Computed values

Crystal	Symmetry	Case	Functional	Volume [Å³/atom]	lab value
rhombohedral BaIn2P2	R-3m, #166	-	GGA-PBEsol	27	BaIn2P2 (P21/m): volume = 26.92 Å³/atom (90 K, diffraction)
B2 RhAl	Pm-3m, #221	-	r²SCAN	13	-
HfTiPd2W2	Imm2	+0.75% uniaxial strain along [010]	PET-OMat-S (machine-learned potential)	17	-
trigonal Rh3P3I5Cl	P31m, #157	-	rVV10	26	-
TlSbBr6	C2/m	-	r²SCAN	38	-
Sr2AgAuPSb	Cm	-	HSE06	26	-
rhombohedral CsYSSe	R3m, #160	-	MS-B86bl	32	-
tetragonal Al2Se2Te	I41md, #109	pressure: 4 GPa	PET-OMat-S (machine-learned potential)	26	-
MgY3N	Pm-3m	-	r²SCAN	23	-
cubic Pb7SnS8	Fm-3m, #225	-	BEEF-vdW	28	-
tetragonal Cd2SPo	I-42d, #122	-	GGA-PBEsol	30	-
monoclinic GaAl3N3As	Pm, #6	uniaxial [100] strain of +1.6%	MS-PBEl	13	-
L21 MnRh2Ti	-	-	HSE06	14	-
trigonal Mg2Al2Te4Se	P-3m1, #164	uniaxial [1-100] strain of +0.5%	PET-OMAD-S+D3(BJ) (machine-learned potential)	27	-
tetragonal Ga3NAs2	I-4m2, #119	+1.5% (001) biaxial strain	r²SCAN	19	-
trigonal Sr3P2	P-3m1, #164	-	GGA-PBEsol	29	-
trigonal NaMgTeI	P3m1, #156	-	mBEEF	34	-
CoNiSn4	P4/mmm	-	HSE06	19	-
α′-Ag3In	Pm-3m	-	PET-OMAD-S (machine-learned potential)	18	volume = 17.79 Å³/atom (diffraction)
rhombohedral SrClBr	R-3m, #166	+0.5% (11-20) biaxial strain	GGA-PBEsol	30	-
monoclinic ordered AlTe0.25Se0.5S0.25	Pm, #6	-	HSE06+D3(BJ)	25	-
trigonal PtAl5	P-3m1, #164	-	r²SCAN	16	-
trigonal Hf2SnPtS8	P3m1, #156	-	rVV10	22	-
trigonal Ta2C	P-31m, #162	-	PET-OMat-S (machine-learned potential)	14	Ta2C (P-3m1): volume = 13.77 Å³/atom (293 K, diffraction)
In4N3P	Pm	-	PET-OMat-S (machine-learned potential)	18	-
orthorhombic HfVTi2N4	Cmmm, #65	-	PET-OMAD-S (machine-learned potential)	10	-
RbKBr2F2	Cmcm	-1.5% biaxial strain in the (100) plane	r²SCAN	25	-
hexagonal YNi2Al	P63/mmc, #194	-	HSE06	16	-
CsNa5H4F2	Cmmm	-	GGA-PBEsol	17	-
monoclinic SrCa5O6	C2/m, #12	-1% (001) biaxial strain	SevenNet-0 (machine-learned potential)	15	-
rhombohedral ordered In0.4Ga0.2Al0.4As	R3m, #160	pressure: 1 GPa	r²SCAN	25	-
tetragonal In2AlN3	I-4m2, #119	-	GGA-PBEsol	14	-